First-principles data

Compound	Symmetry	Case	Method	Cell volume per atom [Å³/atom]	observed
Ba₃Ga₃Ge₂O₁₄Ta	P321, No. 150	-	r2SCAN	14.7	-
CsInS₂	I4/mcm, No. 140	-	r²SCAN+rVV10	29.6	-
VO₂F·H₂O	P2₁, No. 4	-	r²SCAN+rVV10	9.4	-
Ca₂₃O₃₂PdSn₄	P2/m, No. 10	-	r²SCANh	14.3	-
calcium chromate(V)	R-3c, No. 167	-	r2SCAN	13.1	-
Fe3Al2O2N	P-3m1	-	r2SCAN	10.3	-
praseodymium aluminate	P2₁/c, No. 14	spin polarisation off	r2SCAN	13.5	PrAlO3 (R-3c): volume = 10.78 Å³/atom (diffraction)
KMnS₂	I-4m2, No. 119	-	r2SCAN	23.2	-
GaSi₂₃	Pm-3n, No. 223	-	r2SCAN	22.1	-
Ga₅HfN₇Zn	C222, No. 21	-	r2SCAN	11.9	-
Li₂O₃Th	Cmmm, No. 65	-	r2SCAN	13.6	-
AsBa₈Bi₃Se₂	C2, No. 5	-	r2SCAN	39.8	-
alpha-silicon nitride	-	-	HSE06	10.4	volume = 10.49 Å³/atom (diffraction)
copper(I) vanadate	Pnma, No. 62	-	r²SCAN+U	11.6	-
GaITe	Pnnm, No. 58	-	r²SCAN+rVV10	34.7	-
Mo₃Na₂Se₄	P-1, No. 2	-	r2SCAN	20.9	-
CuMgN₄PSi	I-4, No. 82	-	r2SCAN	10.1	-
CuInSe2	P4/m	-	r²SCAN+rVV10	28.1	CuInSe2 (I-42d): volume = 24.30 Å³/atom (293 K, diffraction)
Na₆OPt₂	Fm-3m, No. 225	-	r2SCAN	20.4	-
BaCuTe₃Y	Cmcm, No. 63	-	r2SCAN	31.6	volume = 30.44 Å³/atom (diffraction)
BiCoO₄	P2/c, No. 13	-	r²SCAN+U	10.8	-
O₃₂PdSn₈Sr₁₅	Pm, No. 6	-	r2SCAN	14.9	-
H₃Rb₃S₂Si	I4cm, No. 108	-	HSE06	26.1	-
Na₂Se₂Zr	P-3m1, No. 164	-	r²SCAN+rVV10	25.8	-
Al₂SrTe₄	I422, No. 97	-	r2SCAN	33.9	-
As₁₂BeCd₇P₄Si₇Sn	P1, No. 1	-	HSEsol	22.5	-
PdSn2	Cmce	-	r2SCAN	21.9	PdSn2 (I41/acd): volume = 21.37 Å³/atom (diffraction)
Cu3Sc2AlO6	P-3m1	-	r2SCAN	11.8	-
MgNiO3	R3c	-	r²SCAN+U	9.1	-
Hf₃Lu₈Se₁₈	C2, No. 5	-	r²SCAN+rVV10	26.2	-
IrZr₃	I-42m, No. 121	-	r2SCAN	20.8	volume = 20.59 Å³/atom (diffraction)
K2NiF4-type barium orthoplumbate	-	-	r2SCAN	17.8	volume = 17.53 Å³/atom (diffraction)